First-principles data

| formula | space group | system | method | remark | result | measured |
|---|---|---|---|---|---|---|
| Ga1 Hg1 I1 | P3m1 | - | HSE12 | - | theoretical lowest direct bandgap 2.030 eV | - |
| C1 Ge3 Sn4 | P-4m2 | - | HSE12 | - | theoretical band gap 0.00 eV | - |
| Hg1 In4 P4 Se1 | R3m | - | r2SCAN+SOC | doubtful: it includes the strain energy of another functional's geometry | ΔHf -0.36 eV/atom | - |
| In2Al2PSb2As | Pmm2 | - | PBEsol | - | polycrystalline shear modulus in the Voigt-Reuss-Hill approximation 28.45 GPa; Hill Young's modulus EH 73.21 GPa; maximum zone-centre vibrational frequency of the computational cell 368.8 1/cm; energy of mixing ΔE_mix (reference states: In2Al2PAs3 and In2Al2PSb3, both in space group Pmm2) 23.73 meV atom⁻¹; ν_VRH 0.286; empirically predicted hardness HV 4.297 GPa | - |
| Mo1 Ta2 Zr1 | P4/mmm | - | EAM (force field) | doubtful: it relaxed to a cell whose proportions differ from the given one's by over 8% | elastic stiffness constant C44 83.68 GPa; ν_VRH 0.342; polycrystalline longitudinal elastic wave velocity vl 4.561 km/s; polycrystalline transverse sound velocity 2.237 km/s; Debye temperature from elastic constants 284.4 K | - |
| In2 O1 Ti6 | P-3m1 | - | r2SCAN | - | lowest optical-branch frequency at the BZ center (negative for an imaginary mode) 97.17 1/cm | - |
| Mo1 Ta1 W1 Zr1 | Pm | - | PET-OMat-S (machine-learned potential) | - | ΔHf 0.06 eV/atom | - |
| Al5 As3 In1 P3 | P3m1 | -2% biaxial strain in the (0001) plane | PBEsol | - | theoretical lowest direct bandgap 1.116 eV | - |
| bismuth sulfobromide | P2_1/m | +1.6% biaxial strain in the (100) plane, other dimensions held | GW (G₀W₀@PBE) | - | theoretical band gap 2.27 eV | unstrained BiSBr (SbSI type, Pnma): band gap = 1.88 eV |
| In2 Mg1 N4 Si1 | I-42m | - | MACE-MPA-0 (machine-learned potential) | - | ΔHf -0.56 eV/atom | - |
| ordered Ti0.25Zr0.75N | Pmmm | - | PET-MAD-S 1.6 (machine-learned potential) | - | ΔHf -1.94 eV/atom | - |
| Co1 In1 Pd1 Sc1 | F-43m | - | PBEsol+DMFT | - | theoretical band gap 0.00 eV | - |
| D022 TaPt3 | I4/mmm | - | r2SCAN | - | mean atomic volume 15.6 Å³/atom | TaPt3 (Pmmn): volume = 15.39 Å³/atom (diffraction) |
| Al3 Ga1 N5 Y1 | Imm2 | +0.5% biaxial strain in the (100) plane | r2SCAN | - | elastic strain energy 0.724 meV atom⁻¹; average in-plane stress (tensile positive) 1.934 GPa | - |
| ordered Ta0.25Nb0.75CoSi | P-43m | - | M06-SX | - | electron effective mass 1.11 m_0 | - |
| Ca2CuO2Br | R-3m | - | PET-OMAD-S+D3(BJ) (machine-learned potential) | - | lowest optical-branch frequency at the BZ center (negative for an imaginary mode) 88.87 1/cm; Tr(κL)/3 at 300 K 5.807 W m⁻¹ K⁻¹; lattice thermal conductivity perpendicular to the c axis at 300 K 6.014 W m⁻¹ K⁻¹; c-axis phonon thermal conductivity κph at T = 300 K 5.394 W m⁻¹ K⁻¹; Tr(κL)/3 at 300 K with zero isotopic mass variance 5.886 W m⁻¹ K⁻¹ | - |
| Cu3Au-type PdAu3 | - | - | SCAN | - | structural energy difference relative to the Pmm2 form -31.63 meV atom⁻¹ | - |
| ordered Sn0.25Ge0.75S | Pm | -2.4% biaxial strain in the (001) plane | rVV10 | without LO-TO splitting | maximum zone-center phonon frequency (no LO-TO splitting) 296 1/cm | - |
| ordered ZrNbAl0.75Ga0.25 | Amm2 | - | HSE06 | - | lowest optical-branch frequency at the BZ center (negative for an imaginary mode) 16.26 1/cm | - |
| Ru3 Zn1 | I4/mmm | - | HSE06 | - | elastic stiffness constant C13 201.3 GPa; elastic stiffness constant C33 399.2 GPa; elastic stiffness constant C44 133.2 GPa; ν_VRH 0.333; polycrystalline longitudinal elastic wave velocity vl 5.984 km/s; polycrystalline transverse sound velocity 2.994 km/s | - |
| Cu3 Sc3 Se8 Si1 | P-4 | -3.6% biaxial strain in the (001) plane | HSE06 | - | theoretical lowest direct bandgap 2.543 eV; elastic strain energy 6.287 meV atom⁻¹; average in-plane stress (tensile positive) -1.149 GPa | - |
| Mg1 N1 O1 Y1 | Pmc2_1 | - | HSE06 | - | lowest optical-branch frequency at the BZ center (negative for an imaginary mode) 109.7 1/cm | - |
| K2HSBr | P21/m | - | PBEsol | without LO-TO splitting | maximum zone-center phonon frequency (no LO-TO splitting) 2562 1/cm | - |
| F4 Tl2 V1 | I4/mmm | - | PBEsol | without LO-TO splitting | maximum zone-center phonon frequency (no LO-TO splitting) 464 1/cm | - |